{"compound": "trigonal In2GaAs3", "space_group": "P3m1", "method": "PBEsol", "a [angstrom]": 4.207, "cell parameter along the c axis [angstrom]": 10.34, "crystal density [g cm⁻³]": 5.495, "⟨dNN⟩ [angstrom]": 2.543}
{"compound": "PtAgCu3", "space_group": "R3m", "system": "+2.4% biaxial strain in the (11-20) plane", "method": "PBE", "a [angstrom]": 2.773, "cell parameter along the c axis [angstrom]": 33.37, "crystal density [g cm⁻³]": 11.30, "⟨dNN⟩ [angstrom]": 2.643, "shortest Pt–neighbor distance in the first coordination shell [angstrom]": 2.690, "longest Pt bond length in the first coordination shell [angstrom]": 2.773}
{"compound": "monoclinic KH2PO3Te", "space_group": "Cm", "system": "+1.2% uniaxial strain along [010]", "method": "r2SCAN", "a [angstrom]": 6.656, "unit-cell parameter b [angstrom]": 6.524, "cell parameter along the c axis [angstrom]": 6.421, "crystal density [g cm⁻³]": 3.105, "⟨dNN⟩ [angstrom]": 1.553, "shortest H–neighbor distance in the first coordination shell [angstrom]": 1.017}
{"compound": "tetragonal GaBP2", "space_group": "P-4m2", "system": "at 20 GPa", "method": "PBEsol", "a [angstrom]": 3.309, "cell parameter along the c axis [angstrom]": 4.952, "crystal density [g cm⁻³]": 4.363, "⟨dNN⟩ [angstrom]": 2.009, "shortest Ga–neighbor distance in the first coordination shell [angstrom]": 2.203, "longest Ga bond length in the first coordination shell [angstrom]": 2.203}
{"compound": "trigonal ordered HgS0.625Se0.375", "space_group": "P3m1", "method": "PBEsol", "a [angstrom]": 4.229, "cell parameter along the c axis [angstrom]": 27.69, "crystal density [g cm⁻³]": 7.752, "⟨dNN⟩ [angstrom]": 2.569, "shortest Hg–neighbor distance in the first coordination shell [angstrom]": 2.539, "longest Hg bond length in the first coordination shell [angstrom]": 2.663}
{"compound": "CsCl-type HfRu", "measured": "a = 3.233 Å (diffraction)", "method": "PBEsol", "a [angstrom]": 3.203, "crystal density [g cm⁻³]": 14.13, "⟨dNN⟩ [angstrom]": 2.774}
{"compound": "monoclinic Ba3Al2TiO8", "space_group": "Cm", "method": "PBEsol", "a [angstrom]": 14.21, "unit-cell parameter b [angstrom]": 3.808, "cell parameter along the c axis [angstrom]": 7.825, "crystal density [g cm⁻³]": 5.275, "⟨dNN⟩ [angstrom]": 1.971, "lattice angle β of the conventional cell [°]": 107.5}
{"compound": "trigonal Nb3ReS4Se4", "space_group": "P3m1", "system": "at 4 GPa", "method": "PBE+D3(BJ)", "a [angstrom]": 3.285, "cell parameter along the c axis [angstrom]": 23.41, "crystal density [g cm⁻³]": 6.901, "⟨dNN⟩ [angstrom]": 2.480, "mean distance between the niobium site and the 6 closest atoms [angstrom]": 2.505}
{"compound": "monoclinic TiWMo2Se6Te2", "space_group": "Cm", "system": "-0.5% biaxial strain in the (100) plane", "method": "PBE+D3(BJ)", "a [angstrom]": 26.59, "unit-cell parameter b [angstrom]": 3.320, "cell parameter along the c axis [angstrom]": 5.821, "crystal density [g cm⁻³]": 7.633, "⟨dNN⟩ [angstrom]": 2.557, "shortest W–neighbor distance in the first coordination shell [angstrom]": 2.528}
{"compound": "tetragonal K2MgH4", "space_group": "I4/mmm", "measured": "a = 4.036, c = 13.592 Å (diffraction)", "method": "PBEsol", "a [angstrom]": 3.992, "cell parameter along the c axis [angstrom]": 13.42, "crystal density [g cm⁻³]": 1.655, "⟨dNN⟩ [angstrom]": 2.220, "shortest H–neighbor distance in the first coordination shell [angstrom]": 1.996, "longest H bond length in the first coordination shell [angstrom]": 1.999}
{"compound": "rhombohedral CdNiSe2", "space_group": "R3m", "system": "-0.8% biaxial strain in the (0001) plane", "method": "PBE", "a [angstrom]": 4.046, "cell parameter along the c axis [angstrom]": 20.18, "crystal density [g cm⁻³]": 5.728, "⟨dNN⟩ [angstrom]": 2.431, "shortest Ni–neighbor distance in the first coordination shell [angstrom]": 2.351, "longest Ni bond length in the first coordination shell [angstrom]": 2.391}
{"compound": "pyrite-type SnO2", "space_group": "Pa-3", "measured": "SnO2 (cassiterite, P42/mnm): density = 6.9 g/cm³ (average for mineral)", "method": "PBE", "a [angstrom]": 5.175, "crystal density [g cm⁻³]": 7.223, "⟨dNN⟩ [angstrom]": 2.113, "shortest O–neighbor distance in the first coordination shell [angstrom]": 2.113, "longest O bond length in the first coordination shell [angstrom]": 2.113}